r²SCAN+D3(BJ) gives monoclinic ordered Sn0.5Ge0.5SSe (No. 8) a calculated band gap of 0.69 eV.

CHGNet 0.3.0 (machine-learned potential) gives cubic MnAl (No. 221) a cell volume per atom of 12.9 Å^3/atom.

OFR2 gives orthorhombic WZrTe4 (No. 35) an electronic density of states near the Fermi level (within about 0.2 eV) of 0.533 states/eV per atom.

r²SCAN gives HfN (P-62m) (-3% biaxial strain in the (0001) plane) a strain energy of 38.17 meV/atom and a ⟨σ∥⟩ (tension positive) of -16.56 GPa.

r²SCAN predicts that monoclinic ordered Mg0.25Hg0.75S0.5Te0.25Se0.25 (No. 6) has a ρ of 6.561 g/cm3, an average nearest-neighbor distance of 2.569 Å, a unit-cell edge length a of 7.072 Å, a lattice parameter b of 4.330 Å, a cell parameter along the c axis of 7.412 Å and a conventional-cell β of 90.14 °.

HSE06+D3 gives triclinic C26H34N4 (No. 2) (under an applied pressure of 1 GPa) an electron effective mass of 2.03 mₑ.

HSE06+D3(BJ) predicts that triclinic C14H4S12 (No. 2) (-3% biaxial (001) strain at constant perpendicular cell length) has a calculated band gap of 1.87 eV.

PBEsol predicts that tetragonal Os4Au5 (No. 139) has a formation enthalpy of 0.48 eV/atom.

SevenNet-0 (machine-learned potential) predicts that tetragonal Zn5In2O8 (No. 119) has a cell volume per atom of 14.1 Å^3/atom.

r²SCAN gives monoclinic ordered Cs1.5Rb0.25K0.25AgP (No. 8) a calculated band gap of 1.20 eV.

HSE06+BSE gives rhombohedral Mg2AlBiO6 (No. 146) a median optical transition energy E_med of 8.108 eV.

Experimentally, InSe (R3m) has a formation enthalpy of -118 kJ/mol (powder, 298 K, standard enthalpy from Barin's thermochemical tables). r²SCAN+SOC gives InSe (P63/mmc) (started as wurtzite) (remark: doubtful: it includes the strain energy of another functional's geometry) a formation enthalpy of -0.44 eV/atom.

SevenNet-l3i5 (machine-learned potential) predicts that cubic NbCoSi (No. 216) has a cell volume per atom of 15.1 Å^3/atom.

HSEsol gives monoclinic Mn3IrRhSe8 (No. 8) (under an applied pressure of 4 GPa) (remark: not the ground state; doubtful: this method may have relaxed the cell to another structure than the given one) a cell volume per atom of 19.6 Å^3/atom.

When SrBi2O6 (P-31m) is measured, the optical gap is 2.0 eV (diffuse reflectance). SCAN gives trigonal SrBi2O6 (No. 162) a calculated band gap of 1.88 eV.

r²SCAN+D3(BJ) predicts that tetragonal LiSbO2 (No. 129) has a cell volume per atom of 12.8 Å^3/atom.